- wurtzite Al0.67Sc0.33N alloyed with La at 16.7% of the cation sites, (0001) film at +1% biaxial strain, one quasi-random Al24Sc16La8N48 cell: PBEsol (remark: not checked against measurements) cell parameter a 3.454 angstrom, c-axis length 5.063 angstrom
- layered hexagonal (held flat) GaN with B on 4.17% of the cation sites, clamped to the wurtzite phase's (0001) plane at +3% biaxial strain, one quasi-random Ga46B2N48 cell: PBEsol (remark: not checked against measurements) cell parameter a 3.251 angstrom, c-axis length 4.876 angstrom
- rock salt AlN with Lu on 16.7% of the cation sites, stress-free, one quasi-random Al40Lu8N48 cell: r²SCAN (remark: not checked against measurements) cell parameter a 4.195 angstrom
- D022 VNi3 (I4/mmm): r²SCAN unit-cell edge length a 3.489 angstrom, unit cell dimension c 7.132 angstrom; vs measured: a = 3.54, c = 7.22 Å (diffraction)
- polar orthorhombic (Pca21) HfO2 with Si on 6.25% of the cation sites, (001) film at -1% biaxial strain, one quasi-random Hf30Si2O64 cell: LDA (remark: not checked against measurements) cell parameter a 5.155 angstrom, lattice parameter b 4.899 angstrom, c-axis length 5.003 angstrom
- B1-phase GaN with Mg occupying 16.7% and Zr occupying 16.7% of cation sites, stress-free, one quasi-random Ga32Mg8Zr8N48 cell: PBEsol (remark: not checked against measurements) cell parameter a 4.318 angstrom
- rutile TiO2–SnO2 with (100) superlattice ordering, 1 and 3 cation planes in turn, stress-free, space group P2, the ideal rutile cell's axes: PBEsol (remark: not checked against measurements) lattice parameter along the a axis 4.733 angstrom, b 4.732 angstrom, cell length c 3.152 angstrom, unit-cell volume per formula unit (V/Z) 35.30 Å³, largest deviation of α, β or γ from 90° 0.4 degrees
- wurtzite AlN co-doped with Zn (16.7% of cation sites) and Si (16.7% of cation sites), (0001) film at +2% biaxial strain, one quasi-random Al32Zn8Si8N48 cell: r²SCAN (remark: not checked against measurements) cell parameter a 3.165 angstrom, c-axis length 4.950 angstrom